First-principles data

[DFT (r2SCAN)] Ge1 Ti3(131) surface in No. 63: surface energy per unit area = 1.96 J/m2
[r2SCAN+rVV10] Ga1 K1 Te2 in No. 140: B0 = 23 GPa
[DFT (r2SCAN)] Ni3 Rh1 Se8 in No. 148 (remark: the magnetic order is undecided): site magnetic moment (max.) = 1.14 Bohr magnetons, magnetic polarization J = 0.05 T, magnitude of the spin polarisation of the Fermi-level density of states = 35 %, FM stabilisation energy against the most favourable competing order = -82 meV per magnetic atom
[r2SCAN+rVV10] Cl8 In2 Mn3 in No. 166: B0 = 19 GPa
[the study of a defect (r2SCAN+rVV10, against HSE06's band edges, with one trapped carrier's self-interaction removed)] Ba1 O3 Zn2 in No. 36, Li substituting for Zn (Li_Zn): dopant formation energy ΔEf at EF = E_VBM + Eg/2 = 0.18 eV
[DFT (r2SCAN)] Zr3Ga2N2 in R-3m, (10-17) surface: work function Φ = 3.20 eV
[DFT (r2SCAN)] Ni6GaO8 in Fm-3m (remark: the magnetic order is undecided): magnetization M = 0.07 Bohr magnetons per atom
[r2SCAN+rVV10] Ag1 Mg2 Sc2 in No. 139: magnetization M = 0.00 Bohr magnetons per atom
[hybrid DFT (HSE06)] Br8 O7 Pr8 in No. 115 (remark: 4f levels left out): calculated Eg (with SOC) = 1.89 eV
[DFT (r2SCAN)] Ni1 Pt3 Zn4 in No. 65: G-modulus = 69 GPa, tensile modulus = 185 GPa
[r2SCAN+rVV10] RbBa2AsO in Pnma: volume per atom = 29.9 Å^3/atom
[DFT (r2SCAN)] Co2 Rh1(116) surface in No. 139: work function Φ = 4.61 eV
[DFT (r2SCAN)] Ca1 Lu1 Tl2(100) surface in No. 123: adsorption energy E_ads of N at the r2SCAN level = -1.66 eV
[DFT (r2SCAN)] Al3 Ir1 Ta2 in No. 63: RMS Fermi velocity vF,rms = 2.64 10⁵ m/s, ħω_p,a = 1.92 eV, b-axis plasma energy ħω_p = 1.98 eV, c-axis plasma frequency = 2.34 eV
[DFT (r2SCAN)] B2 Be1 O4 in No. 122: volume per atom = 6.6 Å^3/atom
[r2SCAN+D4] Br1 C2 Hf1 Nb9 P7 S1 in No. 160: volume per atom = 15.8 Å^3/atom
[DFT-PBEsol] Fe3 Ge1 Sn2 in No. 191: ΔEf = -0.08 eV atom⁻¹
[hybrid DFT (HSE06)] Zr4NbMo12SbO48 in P31m: calculated energy band gap = 2.61 eV
[DFT (r2SCAN)] Os1 P1 Re1 Si2(100) surface in No. 60 (remark: may be polar): surface energy per unit area = 2.28 J/m2
[r2SCAN+rVV10] InAlTeO6 in P312: B0 = 185 GPa
[DFT (r2SCAN)] Ba1 La1 Mg1 Nb1 O6 in No. 146: magnetization M = 0.00 Bohr magnetons per atom
[DFT (r2SCAN)] Ag16PdTa15O47F in P1, (010) surface: surface energy per unit area = 1.10 J/m2
[hybrid DFT (HSE06)] Ge1 Hf1 Te4 in No. 36: calculated energy band gap = 0.78 eV; vs experiment: band gap = 0.6 eV (UV-vis-NIR absorption)
[hybrid DFT (HSE06)] Cu1 O6 Pr2 Ta1 in No. 14 (remark: 4f levels left out): calculated Eg^dir = 2.98 eV, calculated Eg (with SOC) = 2.95 eV
[DFT (r2SCAN)] Ba8 F1 O47 Ta15 Tc1 in No. 1 (remark: the magnetic order is undecided): magnetization M = 0.04 Bohr magnetons per atom
[DFT-PBEsol] N3 Sr1 Ti2(001) surface in No. 71: surface energy per unit area = 1.51 J/m2
[r2SCAN+rVV10, with faces that a learned potential relaxed and DFT didn't] Ca1 O4 Sb2 in No. 135: 5 nm particle formation energy from slabs optimized with a machine learning potential rather than DFT = -1.922 eV atom⁻¹
[the study of a defect (r2SCAN+rVV10, against HSE06's band edges)] B2SeS in P2/m, interstitial H: defect formation enthalpy at mid-gap EF under the growth conditions most favourable to the defect = 2.76 eV
[an optimally tuned hybrid (PBE-based)] Cs1 Cu1 Se4 Y2 in No. 63: tuned short-range Hartree–Fock exchange fraction = 38.7 %, quadratic spread of the Wannier function used to tune the functional = 2.75 Å²
[DFT (r2SCAN)] Ag4 In1 Nb1 S6 in No. 143: G-modulus = 16 GPa, tensile modulus = 45 GPa
[DFT (r2SCAN)] Ac1 O4 Rb1 Si1 in No. 62: mass per unit volume = 6.33 g cm⁻³, energy relative to competing phases = -53 meV per atom, E_coh = 6.08 eV atom⁻¹
[DFT (r2SCAN)] Lu1 Ni4 Sn1 in No. 216: mass per unit volume = 10.56 g cm⁻³, energy relative to competing phases = 8 meV per atom, E_coh = 4.73 eV atom⁻¹, DOS(EF) = 0.69 per eV per atom